C4H5N2SCl (Cmcm): theory against experiment

Volume
- calculated, r²SCAN+rVV10: 12.6 Å³/atom
- expt.: 13.02 Å³/atom (295 K, diffraction)